Lu2SiGeO7 (Cm, no. 8) by SevenNet-0 (machine-learned potential) => volume per atom 13.3 Å³ per atom
Co2Al3 (R-3m, no. 166) by EAM (force field) (remark: doubtful: it relaxed to a cell whose proportions differ from the given one's by over 8%) => lowest ω_opt(Γ) (< 0 if imaginary) 70.94 cm^-1
Hf2TaCo4Ge2Si2 (Imm2) by PET-OMat-S (machine-learned potential) => volume per atom 14.0 Å³ per atom
MoCr8, slab cut parallel to the (101) plane, about 8 Å thick ({310} on the underlying cubic axes) by HISS => workfunction 4.04 eV
Hf2S3Se (Pm, no. 6), S_i^×, 24-atom cell by PBE0 => computed maximum bandgap in the neighbourhood of the Fermi energy 2.234 eV, computed energy separation between the highest filled and lowest empty states 2.234 eV
CaLaPdCu (F-43m) by DFT-HSE06 => N(E) within ~0.4 eV of E_F 0.540 states/eV per atom
Ni4Zn3Ge(100) (I4/mmm, no. 139), 3.8 Å film by DFT-HSE06 => workfunction 4.36 eV
Hf3Zr3Co4Si6 (Amm2), Ni substituting for Co (site 2 of 2), 1 in 12 by DFT-r2SCAN => energy of substitution -0.34 eV
Bi2SeSCl2 (Pmc2_1, no. 26) by PET-OMat-S+D3(BJ) (machine-learned potential) => E_form -0.82 eV/atom
Zr2TiRh3 (Immm, no. 71), Zr_i^×, 36-atom cell by DFT-HSE06 => N(E) within ~0.4 eV of E_F 0.405 states/eV per atom
HfIr5Al4(110) (P4/mmm, no. 123), 6.3 Å film by BEEF-vdW => N(E) within ~0.2 eV of E_F 0.624 states/eV per atom
Ag3Al4(11-20) (R-3m, no. 166), 4.4 Å film by TASK (remark: doubtful: the cells may differ in a second way, such as a distortion that only some of them made, so their differences needn't come from the stated change) => N(E) within ~0.2 eV of E_F 0.177 states/eV per atom
FeNi2 (P-3m1, no. 164), Li_Ni, 1 in 18 by DFT-PBEsol => N(E) within ~0.4 eV of E_F 1.109 states/eV per atom, near-E_F spin polarization -38.33 %, net μ_spin per cell 32.82 Bohr magnetons, highest spin moment of any atom 2.512 Bohr magnetons
AgGaP2S6 (C2), sheet, 2 layers by DFT-r2SCAN => E_vac − E_CBM 4.39 eV
Ga5PAs4(100) (Imm2, no. 44), 6.0 Å film by HSE06@PBE => computed energy band gap 0.88 eV; vs lab value: bulk Ga5PAs4 (alloy, F-43m): band gap 1.62 eV (300 K)
NaSr3RuO6 (R-3c, no. 167), Cu_i^×, 44-atom cell, from the pure elements by DFT-r2SCAN (remark: not the ground state) => E_form 2.60 eV
In3Te(001) (Pnma, no. 62), 6.5 Å film by DFT-r2SCAN => workfunction 4.02 eV
MgCdS2 (Cm) by TASK => computed energy band gap 3.87 eV
Sc3Cu2Zn3 (P-62m), neutral Zn vacancy, 24-atom cell by DFT-HSE06 => N(E) within ~0.4 eV of E_F 0.581 states/eV per atom
strontium diiodide(010) (Pbca, no. 61), 22.7 Å film by TM (remark: doubtful: it includes the strain energy of another functional's geometry) => surface energy γ 0.24 J/m2
TiPtSO3 (Cm, no. 8) by DFT-r2SCAN => E_form -1.52 eV/atom
caesium manganese chloride (Pm-3m, no. 221) by DFT-PBEsol => highest spin moment of any atom 4.336 Bohr magnetons
ZrTa2N4 (Cmcm, no. 63), As_N (next to 4 Ta), 12.5% As by DFT-HSE06 => N(E) within ~0.4 eV of E_F 0.105 states/eV per atom
Ba3GeO(001) (Pnma, no. 62), 14.9 Å film by MACE-MPA-0 (machine-learned potential) => surface energy γ 0.35 J/m2